{"formula": "InGa2BN4", "sg": "P3m1, No. 156", "xc": "PBE", "hole mass (harmonic mean over directions) [m_e]": 0.462}
{"formula": "Hf2ZrTiO8", "sg": "P-42m, No. 111", "xc": "PW91", "remark": "doubtful", "hole mass (harmonic mean over directions) [m_e]": 2.304}
{"formula": "GaAl2N3", "sg": "Immm, No. 71", "case": "-0.8% uniaxial strain along [100]", "xc": "PBEsol+D3(BJ)", "hole mass (harmonic mean over directions) [m_e]": 0.711}
{"formula": "ordered Hf0.5Ti0.5O2", "sg": "P-42_1m, No. 113", "case": "+0.5% uniaxial strain along [100]", "xc": "rev-vdW-DF2", "hole mass (harmonic mean over directions) [m_e]": 2.232, "energy relative to the unstrained cell [meV/atom]": 0.107, "uniaxial stress, positive in tension [GPa]": 0.653}
{"formula": "SnZnO2", "sg": "P4mm, No. 99", "case": "at 4.5 GPa", "xc": "r2SCAN+rVV10", "hole mass (harmonic mean over directions) [m_e]": 0.559}
{"formula": "Na2ZnSiO4", "sg": "C2221", "xc": "PBEsol", "remark": "doubtful", "hole mass (harmonic mean over directions) [m_e]": 3.735}
{"formula": "manganese monoxide", "sg": "R-3m, No. 166", "case": "-1.5% biaxial strain in the (0001) plane, other dimensions held", "xc": "PBEsol", "hole mass (harmonic mean over directions) [m_e]": 0.678, "largest spin moment on one atom [μB]": 4.239, "energy relative to the unstrained cell [meV/atom]": 6.613, "mean in-plane stress, positive in tension [GPa]": -6.564, "measured": "unstrained MnO (R-3m): ordered moment = 4.61 μB (for Mn, 2 K, neutron powder diffraction)"}
{"formula": "ordered WS1.5Se0.5", "case": "two-dimensional (2D) nanosheet, +3% uniaxial strain along a shortest lattice vector, other dimensions held", "xc": "LDA", "remark": "doubtful", "hole mass (harmonic mean over directions) [m_e]": 2.911}
{"formula": "ordered Ge0.5Si0.5O2", "sg": "I-4, No. 82", "case": "-2% uniaxial strain along [100]", "xc": "PBEsol", "remark": "doubtful", "hole mass (harmonic mean over directions) [m_e]": 6.404}
{"formula": "InYAl2N4", "sg": "Cm, No. 8", "xc": "AM05", "hole mass (harmonic mean over directions) [m_e]": 1.587}
{"formula": "In5AlP5As", "sg": "P3m1", "xc": "PBE+D4", "hole mass (harmonic mean over directions) [m_e]": 0.160}
{"formula": "Sn5Ge3O8", "sg": "P4mm", "case": "P4mm order with 50% unlike pairs", "xc": "rVV10", "hole mass (harmonic mean over directions) [m_e]": 2.689, "energy relative to the Cm order [meV/atom]": 0.492}
{"formula": "SbB2N3", "sg": "C2/m, No. 12", "xc": "rev-vdW-DF2", "hole mass (harmonic mean over directions) [m_e]": 1.727}
{"formula": "MgCdSSe", "sg": "R3m, No. 160", "case": "+2.25% uniaxial strain along [11-20]", "xc": "GLLB-SC", "hole mass (harmonic mean over directions) [m_e]": 0.505}
{"formula": "ordered W0.75Mo0.25Se3", "sg": "P4, No. 75", "xc": "PBE+U", "hole mass (harmonic mean over directions) [m_e]": 0.843}
{"formula": "Sr4Ti3O10", "sg": "I4/mmm", "case": "+1.6% uniaxial strain along [100], other dimensions held", "xc": "PBEsol", "remark": "doubtful", "hole mass (harmonic mean over directions) [m_e]": 1.481}